DFT results

HgCl in I4/mmm / GGA-PBEsol / formation energy from the elements -0.57 eV atom⁻¹; vs experiment: formation enthalpy -265 kJ/mol for Hg2Cl2 (298 K)
monoclinic La2O2(SO4) in C2/c / PBE0 / formation energy from the elements -2.86 eV atom⁻¹
L12 Cu3Au in Pm-3m / HSE06+D3 / Debye temperature (ΘD) 304 K; vs experiment: Debye temperature 285 K (calorimetric, low-temperature limit)
BeSO4 in I-4 / revPBE / average volume per atom 12.8 Å³/atom; vs experiment: volume 11.59 Å³/atom (diffraction)